Calculated properties

monoclinic SiGe5Sb8 (space group #9); HSE12; V/N 30.7 Å³ per atom
monoclinic LaY3PSbBi2 (space group #6); DFT-r2SCAN; V/N 30.1 Å³ per atom
Mg2CdZn3O6 (space group P3m1); MACE-MPA-0 (machine-learned potential); V/N 10.5 Å³ per atom
cubic CuNi4La (space group #216); HISS; V/N 14.1 Å³ per atom
Na3ScP2O8 (space group C2/m); DFT-PBEsol; V/N 11.8 Å³ per atom
tetragonal Al3VMn2 (space group #123); DFT-PBEsol; V/N 13.2 Å³ per atom
monoclinic Sn3O4 (space group #14); vdW-DF3-opt1; V/N 16.4 Å³ per atom
monoclinic Pb4As2ClBr (space group #10); DFT-r2SCAN; V/N 30.2 Å³ per atom
rhombohedral AuLaO2 (space group #166); DFT-r2SCAN; V/N 19.4 Å³ per atom
tetragonal TiAg2ZnS4 (space group #82); MACE-MPA-0 (machine-learned potential); V/N 22.7 Å³ per atom
SnPtS3Se (space group Cm), +2% uniaxial strain along [001]; HSE06+D3(BJ); V/N 20.8 Å³ per atom
elpasolite AlLiK2H6; DFT (LDA); V/N 10.9 Å³ per atom
rhombohedral ZrCaN2 (space group #166), 4 GPa; M06-SX; V/N 13.1 Å³ per atom
orthorhombic Cd2PbS3 (space group #44); DFT-r2SCAN; V/N 28.4 Å³ per atom
YAlO3 (space group P21/m); DFT-PBEsol; V/N 13.3 Å³ per atom; vs experiment: YAlO3 (P63/mmc): volume 12.34 Å³/atom (diffraction)
Sc3CoIn2 (space group P4/mmm), -2.4% biaxial strain in the (110) plane; DFT-PBEsol; V/N 18.7 Å³ per atom
orthorhombic Sn2Si2Ge3C (space group #35); DFT-r2SCAN; V/N 21.3 Å³ per atom
hexagonal InMoTaC (space group #187); PET-MAD-S 1.6 (machine-learned potential); V/N 15.2 Å³ per atom
tetragonal SnCa3Se4 (space group #123), (001) biaxial strain, ε = -0.8%; AM05; V/N 25.9 Å³ per atom
rhombohedral GaPdSrBa (space group #160); DFT-HSE06; V/N 37.1 Å³ per atom
double perovskite TaAlSr2O6; DFT-r2SCAN; V/N 11.8 Å³ per atom
orthorhombic Zn3MgSTeSe2 (space group #25); DFT-PBEsol; V/N 23.7 Å³ per atom
cubic SnMg4SiO8 (space group #216); PET-OMat-S (machine-learned potential); V/N 10.7 Å³ per atom
AgCdAsS4 (space group I-4); MACE-MPA-0 (machine-learned potential); V/N 24.4 Å³ per atom
tetragonal GaYCu2S4 (space group #82); WC; V/N 20.6 Å³ per atom
BaNiSn3 (space group I4mm); DFT-r2SCAN; V/N 25.6 Å³ per atom
triclinic PtTi3S4Se2Te2 (space group #1); BEEF-vdW; V/N 24.0 Å³ per atom
hexagonal ZnNaP (space group #194); MACE-MPA-0 (machine-learned potential); V/N 20.6 Å³ per atom
tetragonal W2NbTa3 (space group #123); DFT-HSE06; V/N 17.2 Å³ per atom
AuCuHgGeS4 (space group I-4); DFT-r2SCAN; V/N 21.2 Å³ per atom
tetragonal AlNaS2 (space group #115); DFT (LDA); V/N 22.0 Å³ per atom
rhombohedral ZrSrO3 (space group #161); DFT-r2SCAN (remark: doubtful); V/N 13.9 Å³ per atom; vs experiment: ZrSrO3 (Pnma): volume 13.79 Å³/atom (diffraction)